DFT-r2SCAN run on wurtzite CdSe [P63mc], (10-10) plane strained biaxially by +1% finished: volume per atom = 29.1 A^3/atom [expt.: unstrained CdSe (P63mc): volume = 28.05 Å³/atom (diffraction)]
HISS run on CsCl-type RhIn [Pm-3m], +1.6% (110) biaxial strain, out-of-plane dimension fixed finished: computed energy gap = 0.00 eV
DFT-PBEsol run on tetragonal Sr4MgAg [P4/mmm] finished: in-plane ρλ product = 17.23 10⁻¹⁶ Ω m², ρ × λ parallel to the c axis = 23.70 10⁻¹⁶ Ω m², ν (Hill average) = 0.242, polycrystalline longitudinal elastic wave velocity v_l = 3.165 km/s, polycrystalline shear wave velocity = 1.847 km/s, θ_D from the mean sound velocity = 181.2 K
MS-PBEl run on CoNiAgIr [Pmm2], -1% uniaxial strain along [010] finished: density of states within about 0.2 eV of the Fermi energy = 0.884 states/eV per atom, mean Fermi velocity ⟨v_F⟩ = 3.090 10⁵ m/s, spin polarization near E_F = -39.50 %, largest on-site spin moment = 2.065 μB, energy relative to the unstrained structure = 1.169 meV per atom, σ (uniaxial, tension positive) = -2.440 GPa
PET-OMat-S (machine-learned potential) run on orthorhombic CdHg3Se2Te2 [Cmm2] finished: bulk modulus B = 36 GPa
DFT-PBEsol run on TeSe5 [C2] finished: polycrystalline shear wave velocity = 1.835 km/s, θ_D from the mean sound velocity = 206.1 K
DFT-r2SCAN run on zinc-blende CdS [F-43m] finished: volume per atom = 25.5 A^3/atom [expt.: volume = 24.81 Å³/atom (diffraction)]
DFT (LDA) run on Ta2CuPdAl2 [C2/m] finished: density of states within about 0.2 eV of the Fermi energy = 0.656 states/eV per atom